When PdSiC (F-43m) is calculated with PET-OMat-S (machine-learned potential) (remark: without LO-TO splitting), the ω_max(Γ) is 294 1/cm. When InCuO (Cmme) is calculated with GGA-PBE (remark: doubtful: it relaxed to a cell whose proportions differ from the given one's by over 8%; without LO-TO splitting), the ω_max(Γ) is 603 1/cm. We ran MACE-MPA-0 (machine-learned potential) on MoGePt (I4mm, no. 107) (remark: doubtful: it relaxed to a cell whose proportions differ from the given one's by over 8%; without LO-TO splitting) and found that its ω_max(Γ) is 155 1/cm. We ran GGA-PBE on wurtzite CdS (P63mc, no. 186) (at p = 2 GPa) (remark: without LO-TO splitting) and found that its ω_max(Γ) is 295 1/cm. When CdS (F-43m) is measured, the highest zone-centre phonon is 246 cm⁻¹ (film, 4.1 nm, 100 K, in situ resonant Raman). We ran PET-OMat-S (machine-learned potential) on CoCuAl3 (P3m1, no. 156) (remark: without LO-TO splitting) and found that its ω_max(Γ) is 369 1/cm. When CdMg3Se2Te2 (Pm) is calculated with PET-OMAD-S (machine-learned potential) (remark: without LO-TO splitting), the ω_max(Γ) is 293 1/cm. When WOSe (P-6m2) is calculated with optB88-vdW (remark: without LO-TO splitting), the ω_max(Γ) is 659 1/cm. When Hg2SSe (P3m1, no. 156) (-2% equibiaxial strain in (0001)) is calculated with GGA-PBE (remark: without LO-TO splitting), the ω_max(Γ) is 233 1/cm. When zinc-blende SiGe is calculated with GGA-PBE (remark: without LO-TO splitting), the ω_max(Γ) is 398 1/cm. In the lab, Si0.5Ge0.5 (diamond-type random alloy, Fd-3m) shows a highest zone-centre phonon of 490 cm⁻¹ (film, 300 K, Raman scattering). We ran PET-OMat-S (machine-learned potential) on SrCaHfBiO6 (F-43m, no. 216) (remark: without LO-TO splitting) and found that its ω_max(Γ) is 786 1/cm. We ran GGA-PBEsol on Mg4TeSe3 (P-43m, no. 215) (remark: without LO-TO splitting) and found that its ω_max(Γ) is 312 1/cm. We ran MACE-MPA-0+D3(BJ) (machine-learned potential) on Li2NiH4 (I4/mmm) (remark: without LO-TO splitting) and found that its ω_max(Γ) is 1908 1/cm.